Crystal	Space group	Case	measured	Method	Atomic volume [Å³ per atom]
He2Ba2CuScO4	P4/mmm	-	-	DFT-r2SCAN	14
tetragonal intermetallic ZrPtZn5	P4/mmm	-	-	DFT-r2SCAN	17
rhombohedral La8InAl7O24 (lanthanum indium aluminum oxide)	R-3	spin-restricted	-	r2SCANh	11
orthorhombic intermetallic LaNi2Al5	Immm	-	-	DFT-r2SCAN	17
chalcopyrite CuInS2	I-42d	-	volume 21.20 Å³/atom (diffraction)	r2SCAN+rVV10	21
tetragonal BaMoO3 (barium molybdenum oxide)	P4/mmm	-	-	r2SCAN+U	14
hexagonal GdFe4B (gadolinium iron boride)	P6/mmm	-	-	DFT-r2SCAN	13
monoclinic TmBiTe3 (thulium bismuth telluride)	P21/m	-	-	r2SCAN+D4	35
trigonal BiAlTeO6	P312	-	-	DFT-HSE06	12
orthorhombic HfRhGe2 (hafnium rhodium germanide)	Pbam	-	volume 16.35 Å³/atom (diffraction)	DFT-r2SCAN	16
InAlO3	C2/m	-	-	DFT-r2SCAN	12
orthorhombic Sr4Cu2O7 (strontium copper oxide)	Cmmm	-	-	DFT-r2SCAN	17
orthorhombic intermetallic Ba2AcPt	Pnma	-	-	DFT-r2SCAN	42
monoclinic Bi8In3Nb4BO28	P2/m	spin-restricted	-	DFT-HSE06	13
Ca2BeSi2O7	P-421m	-	volume 11.50 Å³/atom (diffraction)	DFT-r2SCAN	11
rhombohedral intermetallic SrCu2Ga	R-3m	-	volume 20.96 Å³/atom (diffraction)	DFT-r2SCAN	21
tetragonal LuScRh8B8 (lutetium scandium rhodium boride)	P-4m2	-	-	DFT-r2SCAN	11
matlockite-type bismuth(III) oxychloride	-	-	volume 18.52 Å³/atom (diffraction)	r2SCAN+rVV10	19
rhombohedral Zr2CN	R-3m	-	-	DFT-r2SCAN	13
LaMg11Cd	C2/m	-	-	DFT-r2SCAN	24
okayamalite (Ca2SiB2O7)	-	-	volume 10.19 Å³/atom (diffraction)	DFT-r2SCAN	10
monoclinic MgGa2Te2Se2	C2	-	-	r2SCAN+rVV10	29
hexagonal BaZnBe2O4 (barium zinc beryllium oxide)	P-62c	-	-	DFT-PBEsol	12
hexagonal intermetallic LiCu2Sn	P63/mmc	-	-	DFT-r2SCAN	15
hexagonal Ca2PdGe3 (calcium palladium germanide)	P6/mmm	-	volume 21.82 Å³/atom (diffraction)	DFT-r2SCAN	22
Zr7In3N2	Cmmm	-	-	DFT-r2SCAN	19
BaMg2Bi2	P-3m1	-	volume 33.63 Å³/atom (diffraction)	r2SCAN+rVV10	34
rhombohedral Ca2PF	R-3m	-	-	DFT-r2SCAN	21
cubic SrPdSi (strontium palladium silicide)	P213	-	-	DFT-r2SCAN	23
triclinic Cu23SnO24 (copper tin oxide)	P-1	-	-	r2SCAN+U	10
monoclinic Mg2Al2Po5	C2	-	-	DFT-r2SCAN	36
Sc6GeS4	C2/m	-	-	DFT-r2SCAN	19